{"compound": "Ag3NiAl4", "space_group": "R3", "system": "on the lattice of Pt3NiAl4", "method": "PBEsol", "calculated bandgap [eV]": 0.00}
{"compound": "Hf3S4Se2", "space_group": "P-3m1", "system": "+0.5% (0001) biaxial strain", "method": "HSE06@PBE", "calculated bandgap [eV]": 1.39}
{"compound": "cadmium metasilicate (CdSiO3)", "space_group": "R32", "expt.": "CdSiO3 (P21/c): band gap 5.1 eV (powder, 10 K, synchrotron UV-VUV luminescence excitation edge)", "method": "HSE06@PBE", "calculated bandgap [eV]": 3.44}
{"compound": "Ge2PbSnTe5", "space_group": "P3m1", "system": "P3m1-type order, 20% pairs of dissimilar atoms", "method": "MS2", "calculated bandgap [eV]": 0.00}
{"compound": "CrMoCSi", "space_group": "R3m", "method": "PBEsol", "calculated bandgap [eV]": 0.00}
{"compound": "ruthenium vanadium silicide RuVSi4", "space_group": "P4/mmm", "method": "PBEsol", "calculated bandgap [eV]": 0.00}
{"compound": "potassium cobalt nickel oxide K2CoNiO4", "space_group": "P-3m1", "method": "PBEsol", "calculated bandgap [eV]": 0.00}
{"compound": "cadmium mercury zinc sulfide CdHgZn2S4", "space_group": "P3m1", "system": "under 8 GPa", "method": "HSE06@PBE", "calculated bandgap [eV]": 1.82}